* Ag1 Cu1 Sn2 [P3m1]: DFT-r2SCAN (remark: doubtful) mean carrier speed at the Fermi energy 9.570 10⁵ m/s
* cubic BAs [F-43m], at 2.5 GPa: DFT-PBEsol electron effective mass 0.29 m_e
* rhombohedral BaTiO3 [R3m], external pressure of 2.5 GPa: DFT-PBEsol lattice parameter a 5.603 angstrom, lattice parameter c 6.875 angstrom, crystallographic density Dx 6.216 g/cm^3, mean NN distance 2.069 angstrom, shortest Ti nearest-neighbour distance 1.898 angstrom, maximum first-shell bond length around titanium 2.071 angstrom; vs experimental value: BaTiO3 (R3m) at ambient pressure: a = 5.654, c = 6.954 Å (diffraction); BaTiO3 (phase not stated) at ambient pressure: density 6.02 g/cm³ (with 0.45 wt% Fe2O3)
* In1 N2 Sc1 [P4/mmm], external pressure of 12 GPa: DFT-PBEsol (remark: doubtful) directionally averaged hole effective mass (harmonic mean) 0.497 m_e